TiSe2, ultrathin sheet, cell parameters taken from TiS2 by MS2 -> CBM depth below vacuum 5.54 eV
Ta2O5 (#59), (001) plane strained biaxially by +0.5% by PBE -> longest Ta–X distance (X = first-shell neighbor) 2.235 Å, strain component in the direction normal to (001) -0.249 %
InAl2P2N (P3m1) by PET-MAD-S 1.6 (machine-learned potential) (remark: doubtful: the cell is unstable against strain in DFT) -> elastic constant C44 40.06 GPa, ν_VRH 0.326, empirically predicted hardness HV 5.481 GPa, longitudinal wave velocity of the polycrystalline aggregate 6.218 km s⁻¹, transverse acoustic velocity vT in polycrystalline form 3.158 km s⁻¹, θD from elastic constants 397.6 K
GeO2 (#70) by PBE+D3 -> average volume per atom 16.8 Å³ per atom; vs measured: GeO2 (P42/mnm): volume = 9.23 Å³/atom (diffraction)
GaAl2Sb2As (#156) by PBE -> average volume per atom 27.8 Å³ per atom
BaSi2 (#191) by PBE -> N(E) within ~0.2 eV of EF 0.630 states/eV per atom
BeZn3Te4 (#8), ordered, space group Cm, 46% unlike pairs by MACE-MPA-0 (machine-learned potential) -> average volume per atom 28.0 Å³ per atom
Al2NP (#160), (0001) plane strained biaxially by -1.5% by PBE -> strain component in the direction normal to (0001) 0.779 %